Cs$_2$KMnH$_6$ [I4/mmm] | r2SCAN | E$_f$: -0.22 eV per atom
Cu$_3$AlAs$_2$ [P6$_3$/mmc] | r²SCAN+rVV10 | E$_f$: 0.04 eV per atom
CrTi$_3$Se$_6$S$_2$ [R$\bar{3}$m] | r²SCAN+rVV10 | E$_f$: -1.16 eV per atom
ordered In$_{0.5}$Ga$_{0.5}$VO$_3$ [Pna2$_1$] | r²SCAN+U | E$_f$: -2.27 eV per atom
B1 lanthanum antimonide | r2SCAN | E$_f$: -1.53 eV per atom [lab value: formation enthalpy -261.1 kJ/mol, or -1.353 eV/atom (300 K, direct-reaction isoperibol calorimetry)]
Cr$_3$Ta$_7$O$_{19}$ [Pm] | r2SCAN | E$_f$: -2.71 eV per atom
inverse spinel cobalt ferrite [Imma] | r²SCAN+U | E$_f$: -1.60 eV per atom [lab value: CoFe2O4 (Fd-3m): formation enthalpy -1089 kJ/mol (298 K, Kubaschewski's thermochemical tables)]
MgSiTeO$_5$ [C2/c] | r²SCAN+rVV10 | E$_f$: -2.36 eV per atom